Calculated properties

DFT-PBEsol run on Ge2 Si1 in Fm-3m finished: mass density = 5.024 g cm⁻³, mean NN distance = 2.650 Å, a-axis lattice constant = 6.120 Å, ⟨d⟩ from the Ge site to its 10 NNs = 2.896 Å
DFT-HSE06 run on Br2 Cu1 F2 K2 in C2/m finished: mass density = 3.472 g cm⁻³, mean NN distance = 2.331 Å, a-axis lattice constant = 12.48 Å, cell length b = 4.047 Å, lattice parameter c = 7.505 Å, interaxial angle β in the conventional cell = 121.0 °
DFT-r2SCAN run on Mo2 Nb1 Rh1 Ta2 in I4/mmm finished: mass density = 12.62 g cm⁻³, mean NN distance = 2.750 Å, a-axis lattice constant = 4.551 Å, lattice parameter c = 19.05 Å, mean Ta–neighbor distance (14 nearest neighbors) = 2.962 Å, mean Nb–neighbor distance (14 nearest neighbors) = 2.953 Å
DFT-HSE06 run on Cs2 F5 Mo1 O1 in I4mm finished: mass density = 3.909 g cm⁻³, mean NN distance = 2.182 Å, a-axis lattice constant = 6.589 Å, lattice parameter c = 9.252 Å, mean first-shell distance ⟨R⟩ for the F site = 1.967 Å
DFT-PBEsol run on K1 Mn1 O2 in P2/c finished: mass density = 4.058 g cm⁻³, mean NN distance = 2.068 Å, a-axis lattice constant = 2.864 Å, cell length b = 6.941 Å, lattice parameter c = 5.907 Å, interaxial angle β in the conventional cell = 118.5 °
DFT-r2SCAN run on Be1 Cd4 Se6 Zn1 in Cm finished: mass density = 5.433 g cm⁻³, mean NN distance = 2.434 Å, a-axis lattice constant = 7.213 Å, cell length b = 12.48 Å, lattice parameter c = 6.775 Å, interaxial angle β in the conventional cell = 90.03 °
DFT-HSE06 run on rhombohedral CsGeBr3 finished: mass density = 3.905 g cm⁻³, mean NN distance = 2.828 Å, a-axis lattice constant = 7.999 Å, lattice parameter c = 10.25 Å, mean first-shell distance ⟨R⟩ for the Br site = 2.534 Å; vs measured: a = 7.899, c = 9.998 Å (powder X-ray diffraction)
DFT-r2SCAN run on BaPbBO3Br in P3 finished: mass density = 4.949 g cm⁻³, mean NN distance = 1.970 Å, a-axis lattice constant = 5.116 Å, lattice parameter c = 7.152 Å, mean Pb–neighbor distance (3 nearest neighbors) = 2.238 Å, mean Ba–neighbor distance (3 nearest neighbors) = 2.580 Å
DFT-PBEsol run on Cd5 S5 Sn1 Te1 in P3m1 finished: mass density = 6.153 g cm⁻³, mean NN distance = 2.758 Å, a-axis lattice constant = 3.911 Å, lattice parameter c = 19.73 Å, mean first-shell distance ⟨R⟩ for the Cd site = 2.741 Å
DFT-HSE06 run on Ca2 O6 Pt1 Ti1 in I4/m finished: mass density = 6.152 g cm⁻³, mean NN distance = 2.033 Å, a-axis lattice constant = 5.388 Å, lattice parameter c = 7.794 Å, mean Ca–neighbor distance (12 nearest neighbors) = 2.729 Å
DFT-r2SCAN run on ordered Si0.1Ge0.9 in R3m finished: mass density = 5.027 g cm⁻³, mean NN distance = 2.438 Å, a-axis lattice constant = 3.994 Å, lattice parameter c = 48.91 Å, ⟨d⟩ from the Si site to its 4 NNs = 2.424 Å
r2SCAN+rVV10 run on Pb4 S3 Se3 Te2 in P3m1 finished: mass density = 7.087 g cm⁻³, mean NN distance = 2.807 Å, a-axis lattice constant = 3.936 Å, lattice parameter c = 24.74 Å, mean first-shell distance ⟨R⟩ for the Pb site = 2.879 Å
DFT-r2SCAN run on perovskite KTaO3, uniaxially strained by +0.5% along [110] finished: mass density = 6.959 g cm⁻³, mean NN distance = 2.163 Å, min. O–1NN distance = 1.997 Å, distance from oxygen to the furthest atom in its first coordination sphere = 2.001 Å, mean lateral strain ε_lat = -0.129 %; vs measured: unstrained KTaO3 (perovskite type, Pm-3m): density = 7.013 g/cm³ (X-ray cell volume)
DFT-r2SCAN run on TaMo5 in Cmmm finished: mass density = 11.44 g cm⁻³, mean NN distance = 2.726 Å, a-axis lattice constant = 3.176 Å, cell length b = 13.46 Å, lattice parameter c = 4.487 Å, ⟨d⟩ from the Ta site to its 8 NNs = 2.765 Å
DFT-PBEsol run on Co3 Cu2 Ge1 in Cmmm finished: mass density = 9.416 g cm⁻³, mean NN distance = 2.461 Å, a-axis lattice constant = 3.634 Å, cell length b = 10.71 Å, lattice parameter c = 3.411 Å, ⟨d⟩ from the Co site to its 12 NNs = 2.503 Å
DFT-r2SCAN run on W3CuAl2 in P2/m finished: mass density = 12.52 g cm⁻³, mean NN distance = 2.613 Å, a-axis lattice constant = 4.947 Å, cell length b = 2.677 Å, lattice parameter c = 6.733 Å, interaxial angle β in the conventional cell = 95.81 °
DFT-PBEsol run on B1 Ba1 Ge2 Ru2 in P4/mmm finished: mass density = 7.728 g cm⁻³, mean NN distance = 2.404 Å, a-axis lattice constant = 4.157 Å, lattice parameter c = 6.162 Å, ⟨d⟩ from the Ba site to its 2 NNs = 3.081 Å
DFT-r2SCAN run on NaCd2GaO4 in I-42m finished: mass density = 5.455 g cm⁻³, mean NN distance = 1.998 Å, a-axis lattice constant = 5.215 Å, ⟨d⟩ from the Na site to its 4 NNs = 2.335 Å
r2SCAN+D3(BJ) run on Au1 Cl1 Se1 in P-1 finished: mass density = 6.545 g cm⁻³, mean NN distance = 2.352 Å, a-axis lattice constant = 5.484 Å, cell length b = 5.658 Å, lattice parameter c = 5.898 Å, ⟨d⟩ from the Se site to its 3 NNs = 2.431 Å
DFT-r2SCAN run on Al5 As7 In2 in R3m finished: mass density = 4.323 g cm⁻³, mean NN distance = 2.477 Å, a-axis lattice constant = 4.098 Å, lattice parameter c = 70.43 Å, ⟨d⟩ from the As site to its 4 NNs = 2.513 Å
DFT-r2SCAN run on Mg1 Nb1 Ni1 Ru1 in F-43m finished: mass density = 7.878 g cm⁻³, mean NN distance = 2.667 Å, a-axis lattice constant = 6.158 Å, ⟨d⟩ from the Ru site to its 8 NNs = 2.667 Å
r2SCAN+rVV10 run on O2 Pd1 S1 Si1 in Pmma, P = 4 GPa finished: mass density = 5.803 g cm⁻³, mean NN distance = 1.905 Å, ⟨d⟩ from the Pd site to its 4 NNs = 2.196 Å
DFT-r2SCAN run on CaTiF6 in Fm-3m finished: mass density = 2.396 g cm⁻³, mean NN distance = 1.918 Å, a-axis lattice constant = 8.241 Å, ⟨d⟩ from the Ca site to its 6 NNs = 2.251 Å
DFT-HSE06 run on Ag1 B2 Li1 S4 in I-4 finished: mass density = 3.557 g cm⁻³, mean NN distance = 2.077 Å, a-axis lattice constant = 5.415 Å, lattice parameter c = 8.428 Å, mean Li–neighbor distance (4 nearest neighbors) = 2.453 Å, mean Ag–neighbor distance (4 nearest neighbors) = 2.521 Å
DFT-PBEsol run on Al2 C1 Fe1 Mn1 Y1 in Pmmm finished: mass density = 5.426 g cm⁻³, mean NN distance = 2.221 Å, mean Mn–neighbor distance (2 nearest neighbors) = 1.923 Å, mean Fe–neighbor distance (2 nearest neighbors) = 1.932 Å
DFT-r2SCAN run on Ga5Sn in Cmmm finished: mass density = 6.588 g cm⁻³, mean NN distance = 2.932 Å, a-axis lattice constant = 4.297 Å, cell length b = 12.56 Å, lattice parameter c = 4.365 Å, ⟨d⟩ from the Ga site to its 12 NNs = 3.021 Å
DFT-r2SCAN run on Cd1 Mg2 Se3 in Cmc2_1 finished: mass density = 4.062 g cm⁻³, mean NN distance = 2.586 Å, a-axis lattice constant = 12.77 Å, cell length b = 7.372 Å, lattice parameter c = 6.913 Å, mean Se–neighbor distance (4 nearest neighbors) = 2.602 Å
DFT-r2SCAN run on MgH2CdO2Cl2 in P3m1 finished: mass density = 3.565 g cm⁻³, mean NN distance = 1.692 Å, a-axis lattice constant = 3.528 Å, lattice parameter c = 10.45 Å, ⟨d⟩ from the Mg site to its 3 NNs = 2.164 Å
DFT-PBEsol run on O6 Pb1 Sb2 in C2/m finished: mass density = 6.607 g cm⁻³, mean NN distance = 2.016 Å, a-axis lattice constant = 10.14 Å, cell length b = 3.990 Å, lattice parameter c = 7.692 Å, interaxial angle β in the conventional cell = 118.0 °
r2SCAN+rVV10 run on As1 S1 Sb3 Te5 in R3m finished: mass density = 6.144 g cm⁻³, mean NN distance = 2.916 Å, a-axis lattice constant = 4.163 Å, lattice parameter c = 59.98 Å, ⟨d⟩ from the As site to its 6 NNs = 2.921 Å
DFT-HSE06 run on HgZnSe2 in I-42d finished: mass density = 6.750 g cm⁻³, mean NN distance = 2.524 Å, a-axis lattice constant = 5.950 Å, lattice parameter c = 11.79 Å, mean Se–neighbor distance (4 nearest neighbors) = 2.572 Å
DFT-r2SCAN run on Cr1 Ga2 in P6/mmm finished: mass density = 6.843 g cm⁻³, mean NN distance = 2.618 Å, a-axis lattice constant = 4.310 Å, lattice parameter c = 2.887 Å, ⟨d⟩ from the Ga site to its 3 NNs = 2.489 Å